{"compound": "Cs2Ce2PuSe6", "space_group": "C2/m, monoclinic", "method": "r2SCAN+rVV10", "atomic volume [Å^3/atom]": 37}
{"compound": "Mn3Si5", "space_group": "P-4n2", "method": "r2SCAN", "atomic volume [Å^3/atom]": 12}
{"compound": "Pt2RhTe6", "space_group": "P-31m", "method": "r2SCAN+rVV10", "atomic volume [Å^3/atom]": 25}
{"compound": "Pu3F8", "space_group": "Pm-3m, cubic", "method": "r2SCAN+U", "atomic volume [Å^3/atom]": 17}
{"compound": "Sc4Ni3Ga16", "space_group": "P4/mmm, tetragonal", "method": "r2SCAN", "atomic volume [Å^3/atom]": 16}
{"compound": "Rb2CuZnF6", "space_group": "Pmmm, orthorhombic", "method": "r2SCAN+U", "atomic volume [Å^3/atom]": 14}
{"compound": "YSc2Cu", "space_group": "Pnma, orthorhombic", "method": "r2SCAN", "atomic volume [Å^3/atom]": 23}
{"compound": "CmFe2AsN", "space_group": "Cmcm, orthorhombic", "method": "r2SCAN", "atomic volume [Å^3/atom]": 14}
{"compound": "Hf2IrCu", "space_group": "P2_1/m, monoclinic", "method": "r2SCAN", "atomic volume [Å^3/atom]": 17}
{"compound": "Sr12Zn5In", "space_group": "Immm", "method": "r2SCAN", "atomic volume [Å^3/atom]": 38}
{"compound": "Nb2(PO4)3", "space_group": "Pbcn", "method": "r2SCAN", "atomic volume [Å^3/atom]": 14, "observed": "Nb2(PO4)3 (R-3c): volume 14.21 Å³/atom (diffraction)"}
{"compound": "Ti5Zn3", "space_group": "P4/mmm, tetragonal", "method": "r2SCAN", "atomic volume [Å^3/atom]": 16}
{"compound": "NpHBr5", "space_group": "C2/c, monoclinic", "method": "r2SCAN+rVV10", "atomic volume [Å^3/atom]": 31}
{"compound": "Gd3B2N4", "space_group": "Immm, orthorhombic", "method": "r2SCAN", "atomic volume [Å^3/atom]": 12}
{"compound": "MgZrRh4Zn2", "space_group": "P4/mmm, tetragonal", "method": "r2SCAN", "atomic volume [Å^3/atom]": 15}
{"compound": "VMo5Cr4", "space_group": "P4/mmm, tetragonal", "method": "r2SCAN", "atomic volume [Å^3/atom]": 14}